DFT results

Within PBE+D3, antifluorite K2S (pressure: 6 GPa) is found to have a calculated Eg^dir of 3.465 eV.

rutile SnO2 (P4_2/mnm) ((001) plane strained biaxially by +0.75%) was studied in DFT-PBEsol, where its elastic constant C13 equals 135.5 GPa, its elastic constant C33 equals 404.6 GPa, its elastic constant C44 equals 86.46 GPa, its elastic strain energy equals 1.071 meV/atom, its mean biaxial stress (tension positive) equals 2.087 GPa and its Poisson's ratio (Hill) equals 0.293. When unstrained SnO2 (P42/mnm) is measured, the C44 is 103.1 GPa (single crystal, 300 K) and the Poisson's ratio is 0.29 (298 K). When unstrained SnO2 (cassiterite (rutile structure), P42/mnm) is measured, the C13 is 155.5 GPa (298 K) and the C33 is 449.6 GPa (298 K).

zinc-blende BN ((001) plane strained biaxially by -4.5%) was studied in revTPSS, where its mean atomic volume equals 5.5 Å3/atom. As measured, unstrained BN (F-43m) has a volume of 5.91 Å³/atom (diffraction).

SiSe2 (P3_221) was studied in SCAN, where its electron band mass equals 0.46 m_0.

AlB2-type NbB2 (P6/mmm) was studied in MACE-MPA-0 (machine-learned potential), where its lowest zone-center optical phonon frequency (negative if imaginary) equals 354.4 cm^-1.

Within DFT-PBEsol, Sc2InN3 (I4/mmm) is found to have a mean atomic volume of 11.7 Å3/atom.

Within HSE06@PBE, ordered Hg0.5Zn0.5S (P3m1) is found to have a calculated Eg^dir of 1.461 eV.

Within DFT-PBEsol, inverse perovskite Ca3PbO is found to have a mean atomic volume of 22.2 Å3/atom. In the lab, it shows a volume of 22.77 Å³/atom (diffraction).

β-MoB was studied in DFT-r2SCAN, where its room-temperature resistivity equals 12.8 μΩ cm. When it is measured, the resistivity is 25 μΩ cm (β, rhombic).

Within HSE06@PBE, HfSnTe4 (I-4) is found to have a calculated Eg^dir of 1.060 eV.

Fe (Fm-3m) was studied in DFT-PBEsol (remark: doubtful), where its N(E) within ~0.2 eV of EF equals 1.631 states/eV per atom, its average band velocity magnitude at EF equals 3.747 10⁵ m/s, its modulus of rigidity (Hill average) equals 189.4 GPa, its E_Hill equals 474.6 GPa, its elastic constant C11 equals 471.9 GPa and its elastic constant C12 equals 243.6 GPa. When Fe (Im-3m) is measured, the shear modulus is 81.4 GPa (293 K) and the Young's modulus is 210 GPa (99% Fe).

Within DFT (LDA), InGaAlN3 (P3m1) (remark: doubtful) is found to have a hole effective mass (harmonic mean over directions) of 0.402 m_0.

Li2CN2 (I4/mmm) (under uniaxial strain of -1% in the [001] direction) was studied in PET-OMAD-S (machine-learned potential), where its elastic strain energy equals 0.343 meV/atom and its axial stress under uniaxial loading (tensile positive) equals -0.927 GPa.

rock-salt SrS (Fm-3m) (at 8 GPa) was studied in GW (G₀W₀@LDA), where its calculated Eg^dir equals 4.199 eV. In experiments on SrS (NaCl structure, Fm-3m) at ambient pressure, the smallest direct gap is 4.83 eV (2 K, at X).

rock-salt ScS (under uniaxial strain of +0.75% in the [110] direction) was studied in DFT-PBEsol, where its room-temperature resistivity equals 28.4 μΩ cm. Experimentally, unstrained ScS (Fm-3m) has a resistivity of 20 μΩ cm (300 K).

Within DFT-PBE, ordered In0.5Al0.5P (P3m1) is found to have a mean atomic volume of 23.5 Å3/atom.

Within DFT-PBEsol, InAl3As4 (R3m) is found to have an elastic constant C33 of 131.1 GPa, an elastic constant C44 of 30.99 GPa, a Poisson's ratio (Hill) of 0.277, an estimated Vickers hardness (empirical correlation) of 5.348 GPa, a longitudinal acoustic velocity (polycrystalline average) of 5.192 km s⁻¹ and a transverse acoustic velocity vT in polycrystalline form of 2.885 km s⁻¹.

HfSiC2 (P3m1) (pressure: 6 GPa) was studied in HSE06@PBE, where its calculated Eg^dir equals 2.075 eV.

Within BLYP, AgAu (P3m1) is found to have a N(E) within ~0.2 eV of EF of 0.282 states/eV per atom.

Within DFT-PBEsol, ZrVN (P4/nmm) is found to have a room-temperature resistivity of 14.4 μΩ cm.

NaS4I (I4_1/amd) was studied in DFT-PBE (remark: doubtful: it includes the strain energy of another functional's geometry), where its formation energy from the elements equals -0.11 eV per atom.

GaAl2PN2 (Cm) was studied in PET-OMAD-S (machine-learned potential) (remark: without LO-TO splitting), where its ω_max(Γ) equals 668 cm^-1.

Within WC, AlB2P2As (I-4m2) (under uniaxial strain of +1% in the [001] direction) is found to have a mean atomic volume of 15.1 Å3/atom.

PtCuAl3 (P3m1) was studied in DFT-PBEsol (remark: without LO-TO splitting), where its ω_max(Γ) equals 375 cm^-1.